When SiSe$_{2}$ in No. 20 is calculated with DFT-HSE06, the volume is 28.9 Å³ per atom. Measurements on SiSe2 (Ibam) find a volume of 28.25 Å³/atom (diffraction).

When AgAl$_{3}$Bi$_{2}$Se$_{2}$ in No. 115 is calculated with MS-PBEl, the volume is 28.8 Å³ per atom.

We ran DFT-r2SCAN on Co$_{5}$NiSe$_{8}$ in No. 216 and found that its volume is 16.8 Å³ per atom.

When CHN5O3 in Cc (-2.4% uniaxial strain along [001]) is calculated with PET-MAD-S 1.6+D3(BJ) (machine-learned potential), the volume is 11.0 Å³ per atom. As measured, unstrained CHN5O3 (Cc) has a volume of 11.22 Å³/atom (173 K, diffraction).

We ran rMS-RPBEl on full-Heusler ZrCo2Ga in Fm-3m and found that its volume is 13.7 Å³ per atom.

When Ag$_{2}$InSbSe$_{4}$ in No. 69 is calculated with SevenNet-0 (machine-learned potential), the volume is 23.6 Å³ per atom.

We ran DFT-r2SCAN on PbMg$_{5}$Se$_{4}$Te$_{2}$ in No. 156 and found that its volume is 30.6 Å³ per atom.

When C$_{14}$H$_{4}$Se$_{12}$ in No. 2 is calculated with r2SCAN+D3(BJ), the volume is 17.2 Å³ per atom.